First-principles data

orthorhombic CrVO<sub>4</sub> (ε_[001] = -0.5%, uniaxial) was studied in DFT-HSE06, where its calculated E<sub>g</sub> equals 3.11 eV. Measurements on CrVO4 (Cmcm) find an optical gap of 2.62 eV (from a Tauc plot for direct transitions, at room temperature, by optical absorption, on a pressed polycrystalline pellet).
Within revPBE, a sheet of NiO is found to have a calculated E<sub>g</sub> of 0.00 eV.
Within GW (G0W0@PBE), zincblende Sn<sub>0.5</sub>Si<sub>0.5</sub> (-3% (111) biaxial strain) is found to have a calculated E<sub>g</sub> of 0.63 eV.
Within DFT-r2SCAN, trigonal PdMoTe<sub>4</sub> (P-3m1) (P = 0.5 GPa) is found to have a calculated E<sub>g</sub> of 0.00 eV.
Within PBE0@PBE, monoclinic MgGeO<sub>3</sub> (C2/m) (+2% (001) biaxial strain) is found to have a calculated E<sub>g</sub> of 5.22 eV. As measured, unstrained MgGeO3 (Pbca) has an optical gap of 5.68 eV (polycrystal, 295 K, diffuse reflectance).
trigonal ordered CdS<sub>0.5</sub>Se<sub>0.5</sub> (P3m1) (P = 2 GPa) was studied in HSE06@PBE, where its calculated E<sub>g</sub> equals 1.69 eV.
Within GW (G0W0@PBE), B4 MgO (+2% (11-20) biaxial strain) is found to have a calculated E<sub>g</sub> of 5.60 eV. Experiment gives unstrained MgO (Fm-3m) a band gap of 7.7 eV (direct, optical).
Within DFT-HSE06, rhombohedral CdMgSn<sub>2</sub>O<sub>6</sub> (R3) (+2.4% (11-20) biaxial strain) is found to have a calculated E<sub>g</sub> of 3.03 eV.